r²SCAN gives FeAsS in P21 a density of 6.30 g/cm3, a formation energy with respect to competing phases of 14 meV per atom and a cohesive energy Ec of 3.85 eV atom⁻¹. In experiments on FeAsS (arsenopyrite, P21/c), the density is 6.07 g/cm³ (specific gravity).

r2SCAN+rVV10 gives TiNb2Cd in Cmm2, No. 35 a theoretical E_gap of 0.00 eV.

r²SCAN gives NiSbAs in Cc, No. 9 a static dielectric constant κ of 33.1.

r2SCAN+rVV10 gives Li4ScH3O2 in R-3m, No. 166 a formation energy from the elements of -1.56 eV atom⁻¹.

r2SCAN+rVV10 predicts that NiSe6I2 in P-1, No. 2 has a magnetic moment of 0.00 μB/atom.

r2SCAN+rVV10 predicts that HfWAs4 in Cm, No. 8 has a V/N of 18.1 Å3/atom.

the Bethe-Salpeter equation (on r2SCAN's bands) predicts that ordered Ga0.5Al0.5Cl2 in I41/a, No. 88 has an Eb^BSE (lowest singlet exciton) of 0.933 eV, an E(first bright exciton) − E(S1) of 33 meV, an offset above S1 of the lowest singlet exciton that is not optically dark of 33 meV, a total oscillator strength of the lowest bright exciton of 4.95 per nm³, an oscillator strength f of the lowest-energy bright exciton, maximized over light polarization of 14.8 per nm³ and a singlet–triplet exchange splitting of the lowest exciton of 1272.7 meV.

r²SCAN predicts that LiPaP2 in I41/amd has an optical permittivity ε_opt of 14.47.

r²SCAN predicts that Cd2SBr2 in R-3m, No. 166 has an electron band mass of 0.40 m_e.

r2SCAN+rVV10 predicts that PtSnS in P213, No. 198 has an electron band mass of 1.62 m_e.

r²SCAN gives ordered Ga0.5Al0.5H3 in R-3, No. 148 a density of 2.50 g/cm3 and a cohesive energy Ec of 2.46 eV atom⁻¹.

r²SCAN gives ZnWO4 in C2/m, No. 12 (without spin polarization) a V/N of 12.8 Å3/atom. In experiments on ZnWO4 (P2/c), the volume is 11.03 Å³/atom (diffraction).